DFT results

When CsHgBr3 (No. 221) is calculated with PBE+D3(BJ), the atomic volume is 35 Å3/atom. As measured, CsHgBr3 (Pm-3m) has a volume of 38.42 Å³/atom (diffraction).
When YPtBi (F-43m) is calculated with GGA-PBE, the atomic volume is 25 Å3/atom.
We ran PET-OMat-S (machine-learned potential) on ordered CuIn0.5Al1.5 (No. 42) and found that its atomic volume is 16 Å3/atom.
When In2Ga2AsSb3 (No. 38) is calculated with LAK, the atomic volume is 32 Å3/atom.